Calculated properties

formula  symmetry  system  functional  remark  result  measured
Zn3SSeTe  Imm2  -  r²SCAN  -  electron band mass 0.14 m0  -
tin oxide (SnO)  Pca21  -  MACE-MPA-0 (machine-learned potential)  doubtful: it includes the strain energy of another functional's geometry  enthalpy of formation -1.4 eV atom⁻¹  SnO (P4/nmm): formation enthalpy = -285.8 kJ/mol (298 K)
lutetium indium gallium nitride (LuIn2GaN4)  P3m1  -  PBEsol  doubtful: two programs disagree under PBEsol  average high-frequency dielectric constant 7.532; mean long-wavelength refractive index 2.744  -
VCu2TeS3  Cm  +0.75% (001) biaxial strain  rVV10  -  electronic DOS in a window of about ±0.2 eV centered on the Fermi energy 0.593 states/eV per atom; total energy per atom referenced to zero strain 0.605 meV per atom; average in-plane stress (σxx + σyy)/2 (tensile > 0) 0.577 GPa  -
Al2In2AsSb3  P-4m2  -  r²SCAN  -  directionally averaged hole effective mass (harmonic mean) 0.130 m0  -
intermetallic SrAgZnGa  R3m  -  PET-OMat-S (machine-learned potential)  -  V/N 25 Å³/atom  -
Tl2FBr  R-3m  -  MS2  -  electron band mass 0.31 m0  -
Sr2CaIn3Bi6  C2/m  -  vdW-DF-cx  -  enthalpy of formation -0.5 eV atom⁻¹  -
calcium tungsten oxide (Ca3W2O9)  R-3m  -  r²SCAN  -  computed electronic band gap 2.8 eV  -
Zn5CdS5Se  P3m1  -  HSEsol  -  computed electronic band gap 2.3 eV  -
GeSi9C2  Pmm2  -  revTPSS  doubtful: it includes the strain energy of another functional's geometry  enthalpy of formation 0.2 eV atom⁻¹  -
Cl3F  Cmc21  -  SCAN+rVV10  -  V/N 23 Å³/atom  -
MgAg2SnSSe3  Cm  -  BLYP  -  enthalpy of formation -0.6 eV atom⁻¹  -
ScAgGa2  P4/mmm  -  HSE06  -  lowest Γ-point phonon frequency excluding acoustic modes (imaginary reported as negative) 100.3 1/cm  -
intermetallic Hf3Ir6Zn2Ga  Immm  -  MACE-MPA-0 (machine-learned potential)  -  V/N 16 Å³/atom  -
NaCa2SbO  P4/mmm  -  MACE-MPA-0+D3(BJ) (machine-learned potential)  -  V/N 21 Å³/atom  -
Sn3S4Se2  C2/m  -4.5% uniaxial strain along [010], other dimensions held  r2SCAN+D3(BJ)  without LO-TO splitting  highest Γ-point phonon frequency 344 1/cm  -
ScInPbI6  P312  -  r2SCANh  -  V/N 44 Å³/atom  -
zirconium nitride (ZrN)  P-62m  -  PBEsol  -  V/N 13 Å³/atom  ZrN (Fm-3m): volume = 11.99 Å³/atom (diffraction)
CF5NS2  P-1  at a pressure of 2 GPa  r2SCAN+D3(BJ)  -  distance from nitrogen to the furthest atom in its first coordination sphere 1.218 Å; volume change -12.29 %  -
CaSrNI  P-3m1  -1.5% (0001) biaxial strain  r²SCAN  -  static dielectric constant ε0 14  -
Nb6TeSe  Pm-3  -  HSE12s+SOC  -  computed electronic band gap 0.0 eV  -
Al4NAs3  Amm2  +0.5% (001) biaxial strain  GFN1-xTB (tight binding)  doubtful: it relaxed to a cell whose proportions differ from the given one's by over 8%  V/N 18 Å³/atom  -
Hg4Br3Cl3I2  Fmm2  -  r2SCAN+D3(BJ)  doubtful: the cell and its end members may not have kept one structure  enthalpy of mixing ΔH_mix from the Pmm2 end members Hg2Br3I and Hg2Cl3I 4.349 meV per atom  -